W4CuAgGa2 (space group Pm), -1.5% biaxial strain in the (001) plane / r2SCAN / volume: 15 Å3/atom
alpha-AgSbS2 (space group C2/c), started as C2/c / PET-OMat-S (machine-learned potential) / volume: 25 Å3/atom [measured: volume 23.17 Å³/atom (diffraction)]
Tl2FeF5 (space group P4/mmm) / r2SCAN / volume: 19 Å3/atom
PdIn2SnO6 (space group R3) / SevenNet-l3i5 (machine-learned potential) / volume: 13 Å3/atom
HfZrNbSb (space group I4/mmm) / r2SCAN+D3(BJ)-ATM / volume: 21 Å3/atom
BaZnCdGa2 (space group Imm2) / r2SCAN+SOC / volume: 24 Å3/atom
Rh8AgAu (space group P2/m) / PET-OMat-S (machine-learned potential) / volume: 15 Å3/atom
ilmenite-type CdSnO3 / PET-MAD-S 1.6 (machine-learned potential) / volume: 13 Å3/atom
LuFe2CoC (space group P4/mmm) / HSE06 / volume: 13 Å3/atom
Ti2IrAl5 (space group C2/m) / HSE03 / volume: 15 Å3/atom
HfGeO4 (space group I41/a), -1.2% biaxial strain in the (110) plane / r2SCAN / volume: 10 Å3/atom [measured: unstrained HfGeO4 (I41/a): volume 10.34 Å³/atom (diffraction)]
Gd2Li2In (space group P4/mbm) / HSE12s / volume: 25 Å3/atom